Q: What does r2SCAN linear response give for Mn2Be17 [R-3m] (transition: Curie)?
A: The paramagnetic Curie temperature θ_p from linear-response theory is 1814 K and the linear-response magnon bandwidth W is 606 meV.

Q: What does r2SCAN linear response give for trigonal NiO [P-3m1] (transition: Néel)?
A: The paramagnetic Curie temperature θ_p from linear-response theory is -472 K, the linear-response magnon bandwidth W is 179 meV and the spin-wave velocity v_sw from linear-response theory is 56.1 km/s.
In experiments on NiO (Fm-3m), the Curie-Weiss temperature is -1310 K and the highest magnon energy is 117 meV (roughly, at 78 K, by inelastic neutron scattering, on a crystal with four domains).